## CdAgLaP2 in P3m1, trigonal
DFT-PBEsol results
atomic volume: 21.6 A^3/atom

## RhMo4 in R-3m, rhombohedral
optB86b-vdW results
atomic volume: 15.3 A^3/atom

## Nb5TaAs2P4 in P1, triclinic
DFT-PBEsol results
atomic volume: 16.1 A^3/atom

## bcc Ta, uniaxially strained by +2% along [001]
LAK results
atomic volume: 19.1 A^3/atom
expt.: unstrained Ta (Im-3m): volume = 18.06 Å³/atom (diffraction)